* HAlO₂ [Pmmn]: MACE-MPA-0+D3(BJ) (machine-learned potential) Voigt–Reuss–Hill shear modulus 34.41 GPa, Hill Young's modulus EH 89.55 GPa, ΔE (vs. Pnma phase) 56.50 meV per atom [experimental value: HAlO2 (Pmn21): shear modulus 145.2 GPa (single crystal, Brillouin scattering)]
* face-centered cubic Ti: GFN1-xTB (tight binding) Voigt–Reuss–Hill shear modulus 61.58 GPa, Hill Young's modulus EH 162.9 GPa, single-crystal elastic constant C11 222.6 GPa, single-crystal elastic constant C12 118.5 GPa, single-crystal elastic constant C44 68.90 GPa, Hill-averaged Poisson ratio 0.323 [experimental value: Ti (hcp, P63/mmc): Young's modulus 116 GPa; Ti (phase not stated): shear modulus 44 GPa (298 K, from measured Young's modulus and Poisson's ratio, impulse excitation); Ti (α hcp, P63/mmc): Poisson's ratio 0.32]
* NaLaNi₄Si₂ [P-6m2]: PET-OMat-S (machine-learned potential) Voigt–Reuss–Hill shear modulus 31.31 GPa, Hill Young's modulus EH 81.66 GPa, single-crystal elastic constant C11 176.1 GPa, single-crystal elastic constant C12 70.41 GPa, single-crystal elastic constant C13 26.27 GPa, single-crystal elastic constant C33 85.47 GPa
* GaPO₄ [I-4]: PBEsol Voigt–Reuss–Hill shear modulus 19.05 GPa, Hill Young's modulus EH 45.50 GPa, single-crystal elastic constant C11 56.80 GPa, single-crystal elastic constant C12 -9.29 GPa, single-crystal elastic constant C13 21.20 GPa
* In4SeS3 [P3m1]: PET-OMAD-S+D3(BJ) (machine-learned potential) Voigt–Reuss–Hill shear modulus 18.31 GPa, Hill Young's modulus EH 47.40 GPa, single-crystal elastic constant C11 76.78 GPa, single-crystal elastic constant C12 30.51 GPa, single-crystal elastic constant C13 19.63 GPa, single-crystal elastic constant C33 58.28 GPa
* ZnIn₂Se₂Te₂ [C2]: SevenNet-l3i5 (machine-learned potential) Voigt–Reuss–Hill shear modulus 14.02 GPa, Hill Young's modulus EH 35.57 GPa, Hill-averaged Poisson ratio 0.269, polycrystalline P-wave velocity 2.904 km s⁻¹, polycrystalline transverse sound velocity 1.633 km s⁻¹, Debye characteristic temperature from elastic data 170.5 K
* Fe₆PdPt [P4/mmm]: EAM (force field) Voigt–Reuss–Hill shear modulus 42.80 GPa, Hill Young's modulus EH 117.1 GPa, single-crystal elastic constant C11 169.1 GPa, single-crystal elastic constant C12 136.9 GPa, single-crystal elastic constant C13 138.4 GPa, single-crystal elastic constant C33 167.6 GPa
* Ruddlesden–Popper Ba₃Zr₂O₇: rigid-ion Morse (force field) Voigt–Reuss–Hill shear modulus 66.70 GPa, Hill Young's modulus EH 171.1 GPa, single-crystal elastic constant C11 304.9 GPa, single-crystal elastic constant C12 63.16 GPa, single-crystal elastic constant C13 55.36 GPa, single-crystal elastic constant C33 232.2 GPa
* zinc blende TiC: PBEsol Voigt–Reuss–Hill shear modulus 33.60 GPa, Hill Young's modulus EH 94.72 GPa, single-crystal elastic constant C11 195.4 GPa, single-crystal elastic constant C12 164.3 GPa, single-crystal elastic constant C44 55.95 GPa [experimental value: TiC (Fm-3m): Young's modulus 460 GPa (293 K); TiC (cubic, Fm-3m): shear modulus 182 GPa (polycrystal, 293 K, isotropic average from single-crystal data)]
* Hf₂TiS₃Se₃ [P3m1]: MACE-MPA-0+D3(BJ) (machine-learned potential) Voigt–Reuss–Hill shear modulus 24.01 GPa, Hill Young's modulus EH 60.10 GPa, single-crystal elastic constant C11 128.9 GPa, single-crystal elastic constant C12 24.83 GPa, single-crystal elastic constant C13 9.62 GPa, single-crystal elastic constant C33 53.84 GPa
* AgCuAl2 [P3m1]: SevenNet-0 (machine-learned potential) Voigt–Reuss–Hill shear modulus 27.71 GPa, Hill Young's modulus EH 76.24 GPa, single-crystal elastic constant C11 130.1 GPa, single-crystal elastic constant C12 88.78 GPa, single-crystal elastic constant C13 80.36 GPa, single-crystal elastic constant C33 161.4 GPa
* SnSi₃O₈ [C2]: SevenNet-l3i5+D3(BJ) (machine-learned potential) Voigt–Reuss–Hill shear modulus 24.36 GPa, Hill Young's modulus EH 49.42 GPa